First-principles data

Task: estimate the DFT-PBEsol result for monoclinic Sm3SbO3 [C2/m].
Answer: mean atomic volume 19.6 Å^3/atom
As measured, Sm3SbO3 (C2/m) has a volume of 19.74 Å³/atom (293 K, diffraction).

Q: What does rev-vdW-DF2 give for hexagonal HfZrSbAs (11-20) [P-6m2] (film thickness 9.7 Å)?
A: The E_vac − EF is 4.17 eV.

Q: What does DFT (r2SCAN) give for the (11-20) surface of HfTa2NbC4 [R3m] (6.3 Å film)?
A: The surface energy γ is 3.51 J m-2.

Q: What does hybrid DFT (HSE06) give for orthorhombic HfSi2C3 (100) [Imm2] (film thickness 9.6 Å)?
A: The surface energy γ is 2.02 J m-2.

Task: estimate the DFT (r2SCAN) result for the (110) surface of CoNiSi [Pnma] (4.4 Å film).
Answer: average nearest-neighbour interatomic distance 2.261 Å, height difference between the highest and lowest nuclei in the film 3.573 Å and shortest nearest-neighbor distance 2.193 Å

Q: What does hybrid DFT (HSE06) give for orthorhombic Cs2HgClBr3 [Immm]?
A: The theoretical widest band gap in the vicinity of the Fermi level is 2.195 eV and the theoretical E_gap (HOMO-LUMO) is 2.195 eV.

Q: What does hybrid DFT (HSE06) give for orthorhombic Ca2H3F [Pmc21]?
A: The volumetric mass density is 2.283 g cm⁻³, the average nearest-neighbour interatomic distance is 2.301 Å, the unit-cell edge length a is 3.613 Å, the lattice parameter b is 6.880 Å, the unit-cell parameter c is 5.981 Å and the mean separation ⟨d⟩ between fluorine and its 3 closest neighbors is 2.298 Å.

Task: estimate the DFT (r2SCAN) result for a neutral aluminum-on-silicon antisite in orthorhombic Ca4Al3Si [Pmm2] (periodic cell with 32 atoms).
Answer: avg. 1NN radial relaxation around the defect (+ outward, − inward) 0.037 Å and maximum host-atom displacement 0.084 Å

Task: estimate the SOGGA result for monoclinic Ba2CaAg2S4 (010) [C2/m] (film thickness 6.1 Å) (remark: doubtful: it includes the strain energy of another functional's geometry).
Answer: surface energy γ 0.96 J m-2

Task: estimate the DFT-PBEsol result for a slab model of the (11-20) surface of LiSn3BiTe5 (~9 Å thick, indexed on the ordered crystal's axes).
Answer: conduction band minimum below the vacuum level 4.02 eV

Task: estimate the hybrid DFT (HSE06) result for substitutional strontium on the potassium site (12-fold site) in rhombohedral K8Na3Tl13 [R-3m] (1 out of 8).
Answer: N(E) within ~0.4 eV of EF 0.208 states/eV per atom

Task: estimate the MACE-MPA-0 (machine-learned potential) result for monoclinic Zr4Fe2Pt2SbAs3 [C2].
Answer: mean atomic volume 18.6 Å^3/atom

Task: estimate the DFT (LDA) result for orthorhombic Ba2CuGeSi2 [Fmmm].
Answer: N(E) within ~0.4 eV of EF 0.391 states/eV per atom

Task: estimate the DFT (LDA) result for substitutional antimony on the polonium site in cubic Rb2PoBr6 [Fm-3m] (1 out of 4) (remark: doubtful: it includes the strain energy of another functional's geometry).
Answer: ΔE_sub -0.13 eV

Task: estimate the r2SCAN+D3(BJ) result for trigonal Hf2SeTe3 [P-3m1].
Answer: unit-cell edge length a 7.800 Å and unit-cell parameter c 6.720 Å

Task: estimate the DFT (r2SCAN) result for Al2Ga3Sb3Se3 [Pmm2].
Answer: formation energy per atom -0.44 eV atom⁻¹